According to DFT (PBEsol), trigonal C5Si (space group P3m1, #156) has a volume of 7.2 Å³ per atom. According to r2SCAN meta-GGA, monoclinic Li4HfCO6 (space group C2, #5) has a volume of 10.8 Å³ per atom. At the DFT (PBEsol) level, monoclinic nickel tungstate (space group P2/c, #13) (-2% biaxial strain in the (100) plane) shows a volume of 10.2 Å³ per atom. In experiments on unstrained NiWO4 (P2/c), the volume is 10.65 Å³/atom (diffraction). According to PET-OMat-S (machine-learned potential), rhombohedral HfZrCN (space group R3m, #160) has a formation energy of -1.45 eV per atom. According to GW (G0W0 from PBE), cubic silver tantalate (space group Pm-3m, #221) has a calculated smallest direct gap of 3.523 eV. At the revPBE level, orthorhombic FeCoB2 (space group Amm2, #38) shows a density of states within about 0.2 eV of the Fermi level of 0.615 states/eV per atom, a mean Fermi velocity of 2.074 10⁵ m/s, a spin polarisation near the Fermi level of -31.56 % and a largest spin moment on one atom of 1.175 μB. At the DFT (PBEsol) level, NiAs-type AlAs (space group P63/mmc) shows a volume of 18.0 Å³ per atom. Experimentally, AlAs (F-43m) has a volume of 22.67 Å³/atom (diffraction). According to MACE-MPA-0 (machine-learned potential), tetragonal LaMnFeGe2 (space group I-4m2, #119) has a volume of 18.2 Å³ per atom.